Computed values

MnFe2Si3 in Cmmm | HSE12s | magnetization M: 1.22 μ_B/atom
L10 NiFe, +1.12% shear strain between [001] and [100] | r²SCAN | magnetization M: 1.76 μ_B/atom; vs experiment: unstrained NiFe (alloy, Fm-3m): saturation moment per atom 1.64 μB (magnetic induction)
Tb2O2Te in I4/mmm | LDA | magnetization M: 2.40 μ_B/atom
Zr3Ti2VCu2 in C2 | PBEsol | magnetization M: 0.03 μ_B/atom
LaMnSbO6 in P312, -1% biaxial strain in the (0001) plane | mBEEF | magnetization M: 0.33 μ_B/atom
SrMnSn in P4/nmm, at 1 GPa | PBEsol | magnetization M: 0.00 μ_B/atom
MoVTe4 in P-3m1, +2% biaxial strain in the (0001) plane, other dimensions held | HSE06 | magnetization M: 0.17 μ_B/atom
Ta2CrFeRu2 in C2/m, +4.5% uniaxial strain along [100], other dimensions held | MS-B86bl (remark: doubtful) | magnetization M: 0.14 μ_B/atom
Ca2Co3As4 in P4mm | BLYP | magnetization M: 0.10 μ_B/atom
Hf3VS4Se4 in P-3m1 | LDA | magnetization M: 0.00 μ_B/atom
Co5Al3 in P3m1, on the lattice of Cu5Al3 | r²SCAN | magnetization M: 1.00 μ_B/atom
Co5CuP in P4/mmm | HSE06 | magnetization M: 1.23 μ_B/atom
Sc3CoCu2 in P4/mmm | vdW-DF-C09 | magnetization M: 0.02 μ_B/atom
Pt3CoCu6Al2 in Cm | HSE03 | magnetization M: 0.17 μ_B/atom
ZrTa2Fe3 in P4/mmm, +2.4% biaxial strain in the (001) plane | AM05 | magnetization M: 0.31 μ_B/atom
Nb2MnFeIr2Al2 in P-4m2, -0.75% biaxial strain in the (001) plane | HISS (remark: doubtful: the cells may be in different spin or electronic states, so their differences needn't come from the stated change) | magnetization M: 0.12 μ_B/atom